{"formula": "CdNi₃O₄", "sg": "Pm3̄n, #223", "xc": "CHGNet 0.3.0 (machine-learned potential)", "G_VRH [GPa]": 40.68, "aggregate Young's modulus Y (VRH) [GPa]": 107.1, "elastic stiffness constant C11 [GPa]": 187.6, "elastic stiffness constant C12 [GPa]": 51.92, "elastic stiffness constant C44 [GPa]": 28.50, "ν (Hill average)": 0.316}
{"formula": "Ir₃AgCu₂", "sg": "P3m1, #156", "xc": "MACE-MPA-0 (machine-learned potential)", "G_VRH [GPa]": 81.50, "aggregate Young's modulus Y (VRH) [GPa]": 216.5, "elastic stiffness constant C11 [GPa]": 404.2, "elastic stiffness constant C12 [GPa]": 184.2, "elastic stiffness constant C13 [GPa]": 111.6, "elastic stiffness constant C33 [GPa]": 306.7}
{"formula": "Mn₄FePtNi₄", "sg": "P4mm, #99", "xc": "MACE-MPA-0 (machine-learned potential)", "G_VRH [GPa]": 41.42, "aggregate Young's modulus Y (VRH) [GPa]": 113.0, "elastic stiffness constant C11 [GPa]": 183.0, "elastic stiffness constant C12 [GPa]": 100.3, "elastic stiffness constant C13 [GPa]": 146.9, "elastic stiffness constant C33 [GPa]": 154.6}
{"formula": "TaPt6Ga", "sg": "Cmmm", "xc": "MACE-MPA-0 (machine-learned potential)", "G_VRH [GPa]": 81.71, "aggregate Young's modulus Y (VRH) [GPa]": 221.2, "maximum zone-centre vibrational frequency of the computational cell [cm-1]": 188.8, "ΔE relative to the P4/mmm configuration [meV per atom]": 27.27, "ν (Hill average)": 0.353, "vL (polycrystal) [km/s]": 4.362}
{"formula": "RaPtCl₆", "sg": "R3̄m, #166", "xc": "PET-MAD-S 1.6 (machine-learned potential)", "G_VRH [GPa]": 13.08, "aggregate Young's modulus Y (VRH) [GPa]": 32.92, "elastic stiffness constant C11 [GPa]": 27.89, "elastic stiffness constant C12 [GPa]": 11.27, "elastic stiffness constant C13 [GPa]": 19.56, "elastic stiffness constant C33 [GPa]": 76.03}
{"formula": "ordered Sn₀.₂₅Ge₀.₅Si₀.₂₅S₂", "sg": "P4̄, #81", "xc": "MACE-MPA-0 (machine-learned potential)", "G_VRH [GPa]": 14.13, "aggregate Young's modulus Y (VRH) [GPa]": 34.84, "elastic stiffness constant C11 [GPa]": 39.09, "elastic stiffness constant C12 [GPa]": 1.89, "elastic stiffness constant C13 [GPa]": 20.52, "elastic stiffness constant C33 [GPa]": 42.89}
{"formula": "SrPdBr₆", "sg": "R3̄, #148", "xc": "DFT-r2SCAN", "G_VRH [GPa]": 8.83, "aggregate Young's modulus Y (VRH) [GPa]": 23.61, "elastic stiffness constant C11 [GPa]": 35.92, "elastic stiffness constant C12 [GPa]": 15.42, "elastic stiffness constant C13 [GPa]": 18.67}
{"formula": "LuIn₂BiTe₄", "sg": "P2/m, #10", "case": "fixed LaIn₂BiTe₄ cell", "xc": "DFT-PBEsol", "remark": "doubtful: differences from other cells or methods may come from unequal k-meshes, smearings or other settings", "G_VRH [GPa]": 18.21, "aggregate Young's modulus Y (VRH) [GPa]": 44.90}
{"formula": "LiCu₂TaSeS₃", "sg": "Imm2, #44", "xc": "MACE-MPA-0 (machine-learned potential)", "G_VRH [GPa]": 13.39, "aggregate Young's modulus Y (VRH) [GPa]": 33.69, "maximum zone-centre vibrational frequency of the computational cell [cm-1]": 413.8, "ΔE relative to the Cm configuration [meV per atom]": 1.713, "ν (Hill average)": 0.258, "vL (polycrystal) [km/s]": 3.133}
{"formula": "TiCuB", "sg": "R3̄m, #166", "xc": "PET-OMat-S (machine-learned potential)", "G_VRH [GPa]": 75.25, "aggregate Young's modulus Y (VRH) [GPa]": 192.9, "relative total energy (P3̄m1 phase taken as zero) [meV per atom]": 4.55, "ν (Hill average)": 0.282, "vL (polycrystal) [km/s]": 6.555, "polycrystalline transverse sound velocity [km/s]": 3.613}
{"formula": "Ga6AlN2P5", "sg": "Cm", "xc": "PET-OMat-S (machine-learned potential)", "G_VRH [GPa]": 55.95, "aggregate Young's modulus Y (VRH) [GPa]": 138.8, "ν (Hill average)": 0.240, "calculated Vickers hardness (empirical relation) [GPa]": 8.449, "vL (polycrystal) [km/s]": 6.261, "polycrystalline transverse sound velocity [km/s]": 3.659}
{"formula": "WC-type ZrSe", "sg": "P-6m2", "xc": "PET-OMat-S (machine-learned potential)", "G_VRH [GPa]": 76.68, "aggregate Young's modulus Y (VRH) [GPa]": 188.2, "elastic stiffness constant C11 [GPa]": 175.0, "elastic stiffness constant C12 [GPa]": 60.69, "elastic stiffness constant C13 [GPa]": 85.13, "elastic stiffness constant C33 [GPa]": 248.8}
{"formula": "NbAs", "sg": "Cmcm, #63", "lab value": "NbAs (Weyl semimetal phase, I41md): Debye temperature = 450 K (single crystal, calorimetric, thermal relaxation calorimetry)", "xc": "SevenNet-0 (machine-learned potential)", "G_VRH [GPa]": 48.85, "aggregate Young's modulus Y (VRH) [GPa]": 132.8, "ν (Hill average)": 0.359, "vL (polycrystal) [km/s]": 5.300, "polycrystalline transverse sound velocity [km/s]": 2.487, "Debye temperature ΘD from the average sound velocity [K]": 320.1}
{"formula": "ScAuAg", "sg": "P4/mmm", "xc": "PET-OMAD-S (machine-learned potential)", "G_VRH [GPa]": 45.93, "aggregate Young's modulus Y (VRH) [GPa]": 121.5, "elastic stiffness constant C11 [GPa]": 138.2, "elastic stiffness constant C12 [GPa]": 113.5, "elastic stiffness constant C13 [GPa]": 79.09, "elastic stiffness constant C33 [GPa]": 214.4}
{"formula": "BeZn₄S₃Se₂", "sg": "I4̄m2, #119", "xc": "PET-MAD-S 1.6 (machine-learned potential)", "G_VRH [GPa]": 37.03, "aggregate Young's modulus Y (VRH) [GPa]": 94.82, "elastic stiffness constant C11 [GPa]": 128.6, "elastic stiffness constant C12 [GPa]": 29.19, "elastic stiffness constant C13 [GPa]": 56.73, "elastic stiffness constant C33 [GPa]": 105.0}
{"formula": "Ni₂N", "sg": "Pbcn, #60", "xc": "SevenNet-0 (machine-learned potential)", "remark": "doubtful: it relaxed to a cell whose proportions differ from the given one's by over 8%", "G_VRH [GPa]": 20.46, "aggregate Young's modulus Y (VRH) [GPa]": 59.53, "ν (Hill average)": 0.455, "vL (polycrystal) [km/s]": 5.659, "polycrystalline transverse sound velocity [km/s]": 1.627, "Debye temperature ΘD from the average sound velocity [K]": 261.6}
{"formula": "AuSbO₂", "sg": "P6₃/mmc, #194", "xc": "MACE-MPA-0 (machine-learned potential)", "G_VRH [GPa]": 15.41, "aggregate Young's modulus Y (VRH) [GPa]": 43.20, "elastic stiffness constant C11 [GPa]": 80.78, "elastic stiffness constant C12 [GPa]": 54.49, "elastic stiffness constant C13 [GPa]": 66.30, "elastic stiffness constant C33 [GPa]": 180.3}
{"formula": "MnCr₂SnO₆", "sg": "R3, #146", "xc": "SevenNet-0 (machine-learned potential)", "G_VRH [GPa]": 57.85, "aggregate Young's modulus Y (VRH) [GPa]": 155.7, "elastic stiffness constant C11 [GPa]": 265.9, "elastic stiffness constant C12 [GPa]": 153.2, "elastic stiffness constant C13 [GPa]": 123.2, "elastic stiffness constant C33 [GPa]": 204.4}
{"formula": "TiNi6P", "sg": "P4/mmm", "xc": "MACE-MPA-0 (machine-learned potential)", "G_VRH [GPa]": 76.72, "aggregate Young's modulus Y (VRH) [GPa]": 202.1, "elastic stiffness constant C11 [GPa]": 267.1, "elastic stiffness constant C12 [GPa]": 141.3, "elastic stiffness constant C13 [GPa]": 150.5, "elastic stiffness constant C33 [GPa]": 243.0}
{"formula": "Pb₂CdSnTe₄", "sg": "R3m, #160", "xc": "PET-OMat-S (machine-learned potential)", "G_VRH [GPa]": 9.90, "aggregate Young's modulus Y (VRH) [GPa]": 26.73, "elastic stiffness constant C11 [GPa]": 46.71, "elastic stiffness constant C12 [GPa]": 28.83, "elastic stiffness constant C13 [GPa]": 21.00, "elastic stiffness constant C33 [GPa]": 37.51}
{"formula": "C₃₄H₂₄Se₂", "sg": "C2/c, #15", "xc": "r2SCAN+D3(BJ)", "G_VRH [GPa]": 5.76, "aggregate Young's modulus Y (VRH) [GPa]": 15.03, "ν (Hill average)": 0.305}
{"formula": "ZrSnS₄", "sg": "C2/m, #12", "case": "fixed ZrTiS₄ cell", "xc": "r2SCAN+D3(BJ)", "G_VRH [GPa]": 30.09, "aggregate Young's modulus Y (VRH) [GPa]": 77.35, "ν (Hill average)": 0.285}
{"formula": "Ti₅CuNi₂", "sg": "P4/mmm, #123", "xc": "EAM (force field)", "G_VRH [GPa]": 32.45, "aggregate Young's modulus Y (VRH) [GPa]": 89.02, "maximum zone-centre vibrational frequency of the computational cell [cm-1]": 355.2, "ΔE relative to the I4/mmm configuration [meV per atom]": -0.254, "ν (Hill average)": 0.372, "vL (polycrystal) [km/s]": 5.280}
{"formula": "CdPb₂SnS₄", "sg": "C2/m, #12", "case": "fixed MgPb₂SnS₄ cell", "xc": "DFT-PBEsol", "G_VRH [GPa]": 27.42, "aggregate Young's modulus Y (VRH) [GPa]": 72.72, "ν (Hill average)": 0.326, "vL (polycrystal) [km/s]": 3.920, "polycrystalline transverse sound velocity [km/s]": 1.991}